Simulation summary

## K4PBr in R-3m, no. 166, with the lattice vectors of K4PCl
rev-vdW-DF2 results
remark: doubtful
density of states within about 0.2 eV of the Fermi level: 0.123 states/eV per atom

## GaP in F-43m, on the lattice of InP
PBEsol results
remark: doubtful: so small a gap may close between the k-points
calculated band gap: 0.07 eV
observed: unstrained GaP (zincblende, F-43m): band gap 2.2 eV (300 K)

## GeSi3O8 in C2/m, +1% biaxial strain in the (100) plane
PBE results
hole mass (harmonic mean over directions): 1.299 m_e
energy relative to the unstrained cell: 2.524 meV/atom
mean in-plane stress, positive in tension: 5.114 GPa

## WReTe4 in P-6m2, no. 187
rev-vdW-DF2 results
density: 9.510 g/cm³
mean distance to the nearest neighbour: 2.721 Å
lattice constant a: 3.591 Å
lattice constant c: 13.76 Å
mean distance from the W site to its 6 nearest neighbours: 2.747 Å

## NbN in Fm-3m
revPBE results
mean Fermi velocity: 8.572 10⁵ m/s

## cubic Ag2O, -0.8% isotropic strain within the (001) plane
PET-OMAD-S+D3(BJ) (machine-learned potential) results
energy relative to the unstrained cell: -0.213 meV/atom
mean in-plane stress, positive in tension: 0.228 GPa

## Ti4VCN4 in R3m
PBE results
lattice constant a: 2.996 Å
lattice constant c: 36.66 Å
density: 5.426 g/cm³
mean distance to the nearest neighbour: 2.105 Å
shortest distance from C to its first shell of neighbours: 2.071 Å
longest distance from C to its first shell of neighbours: 2.120 Å

## PbCd3Se2Te2 in Cm
PBEsol results
volume: 31.9 Å³/atom

## AgInOS in P3m1
PBE results
formation energy: -0.51 eV/atom

## KCO2 in Pbam, no. 55, [010]–[001] shear strain: +4.5%
PBEsol results
remark: doubtful
hole mass (harmonic mean over directions): 2.949 m_e

## spinel CoFe2O4 in Fd-3m
HSE06 results
calculated band gap: 2.18 eV

## ordered W0.5Mo0.5O3 in P21, no. 4, -2% isotropic strain within the (001) plane
r2SCAN results
longest distance from W to its first shell of neighbours: 2.145 Å

## ordered Sn0.5Si0.5O2 in Pmma, no. 51, at 3 GPa
r2SCAN results
mean electron effective mass: 0.57 m_e

## SnGe2SiO8 in Immm
PBE results
remark: doubtful: it includes the strain energy of another functional's geometry
formation energy: -1.65 eV/atom

## Ba2FeMoSe6 in I4/m, at 3 GPa
r²SCAN+rVV10 results
density of states within about 0.2 eV of the Fermi level: 0.818 states/eV per atom
spin polarisation near the Fermi level: 7.99 %
largest spin moment on one atom: 2.870 μB

## ordered Ta0.2Nb0.8P in R-3m, no. 166, at 12 GPa
PBE results
volume: 15.3 Å³/atom

## AuGaO2 in P3m1
PBE results
density: 8.907 g/cm³
mean distance to the nearest neighbour: 1.979 Å
lattice constant a: 3.147 Å
lattice constant c: 6.491 Å
mean distance from the Au site to its 4 nearest neighbours: 2.398 Å

## TiTa2NbC4 in Cmmm, no. 65, [100]–[001] shear strain: +4.5%
PET-OMat-S (machine-learned potential) results
energy relative to the unstrained cell: 16.53 meV/atom
shear stress: 10.74 GPa

## TaW2MoS8 in P3m1, no. 156, +3% [1-100] uniaxial strain, lateral dimensions fixed
r²SCAN+D3(BJ) results
mean distance to the nearest neighbour: 2.423 Å
shortest distance from S to its first shell of neighbours: 2.413 Å
longest distance from S to its first shell of neighbours: 2.464 Å

## SnPtS4, sheet
GLLB-SC results
hole mass (harmonic mean over directions): 0.524 m_e

## Ge3C in C2/m, no. 12, +1% isotropic strain within the (010) plane
PBE results
volume: 17.7 Å³/atom

## K2SnBr3I3 in Fmm2, no. 42
PET-MAD-S 1.6 (machine-learned potential) results
lowest optical phonon at the zone centre (negative if imaginary): -39.01 cm⁻¹

## BiOF in R-3m, no. 166, -3.6% biaxial (0001) strain at constant perpendicular cell length
HSE06@PBE results
calculated band gap: 3.94 eV
observed: unstrained BiOF (P4/nmm): band gap 3.64 eV

## ordered MoS1.5Se0.5 in P3m1, no. 156
PET-MAD-S 1.6+D3(BJ) (machine-learned potential) results
volume: 18.5 Å³/atom

## GdAlO3 in P3m1, no. 156
r²SCAN+rVV10 results
calculated band gap: 3.02 eV
observed: GdAlO3 (Pnma): optical gap 7.08 eV (host exciton energy)

## Cd4MnSe5 in R3m, no. 160
revPBE results
net magnetic moment: 0.50 μB/atom

## Dy2Mn12P7 in P-6
PBE results
formation energy: -0.71 eV/atom

## La4LuSc3O12 in P-1, no. 2
r2SCAN results
lattice constant a: 5.715 Å
lattice constant b: 5.866 Å
lattice constant c: 8.182 Å
density: 6.401 g/cm³
mean distance to the nearest neighbour: 2.167 Å
shortest distance from La to its first shell of neighbours: 2.373 Å

## ordered In0.5Al0.5P0.5As0.5 in Pmm2, no. 25, [100]–[010] shear strain: +3.6%
PBEsol results
hole mass (harmonic mean over directions): 0.178 m_e
energy relative to the unstrained cell: 2.420 meV/atom
shear stress: 0.895 GPa

## Li2CuSb in F-43m, no. 216, +2% isotropic strain within the (001) plane
HSE06 results
calculated smallest direct gap: 1.919 eV

## InSbSeTe2 in R3m
PET-OMat-S+D3(BJ) (machine-learned potential) results
elastic constant C44: 8.50 GPa

## ordered Ti1.5Zr0.5N in Amm2, no. 38, at 15 GPa
PET-OMAD-S (machine-learned potential) results
volume: 12.1 Å³/atom